We ran DFT (r2SCAN) on elemental magnesium (Mg) (P-6m2, No. 187) (NM calculation) and found that its volume is 23.1 Å³ per atom. As measured, Mg (P63/mmc) has a volume of 23.24 Å³/atom (diffraction).

When the (0 2 1) HfVIr surface (Cmcm, No. 63) is calculated with DFT (r2SCAN), the surface energy is 2.70 J/m².

We ran DFT (r2SCAN) on RuTaO4 (C2/m, No. 12) and found that its density is 8.53 g/cm³, its energy above competing phases is 107 meV/atom, its cohesive energy is 6.41 eV/atom and its states at Fermi level is 0.14 per eV per atom.

We ran r²SCAN+U on PbTi2SnO6 (Amm2, No. 38) and found that its mass that the first step gives off as O2 is 6.2 %.

When TbIrGa3 (Pm-3m, No. 221) is calculated with DFT (r2SCAN), the energy of formation is -0.75 eV per atom.

We ran DFT (r2SCAN) on the (1 2 1) face of YAP (yttrium monoaluminate) and found that its surface energy is 1.66 J/m².

We ran DFT (r2SCAN) on Mg2Cu (Fddd, No. 70) and found that its density is 3.52 g/cm³, its energy above competing phases is -34 meV/atom, its cohesive energy is 2.54 eV/atom and its states at Fermi level is 0.28 per eV per atom.

We ran hybrid DFT (HSE06) on Ca3Cu12RhSn16O48 (P1, No. 1) (remark: the magnetic order is undecided) and found that its net moment is 0.11 μB per atom.

We ran r²SCANh on Rb4YBi(IO3)10 (C2, No. 5) and found that its calculated band gap is 4.38 eV.

When the (10-10) 413 MAX phase AlTi4N3 surface is calculated with PET-MAD, the adsorption energy of whole N2 by a learned potential, which relaxed the structures is -0.96 eV.

When Ga2GeO4(OH)2 (Pna21, No. 33) is calculated with DFT (r2SCAN), the density is 5.13 g/cm³, the energy above competing phases is 20 meV/atom and the cohesive energy is 4.57 eV/atom.

When YbSi3 (I4/mmm, No. 139) is calculated with DFT (r2SCAN), the energy of formation is -0.31 eV per atom.

When ScHf3Si4 (Pm, No. 6) is calculated with r²SCAN+rVV10, the volume is 17.0 Å³ per atom.

We ran r²SCAN+rVV10, against HSE06's band edges on an antimony atom occupying a tellurium lattice site in Ga7Te10 (R32, No. 155) and found that its defect's donor level, below the conduction-band bottom is 0.71 eV, its defect's acceptor level, above the valence-band top is 1.09 eV, its defect's deepest level, from the nearer band edge is 0.71 eV, its peak of the defect's emission is 0.90 eV and its defect's classical barrier to capture is 1.02 eV.

We ran hybrid DFT (HSE06) on zircon-type calcium chromate(VI) and found that its calculated least direct gap is 3.69 eV.

When Au3TaTe4 (P-43m, No. 215) is calculated with r²SCAN+rVV10, the energy of formation is -0.20 eV per atom.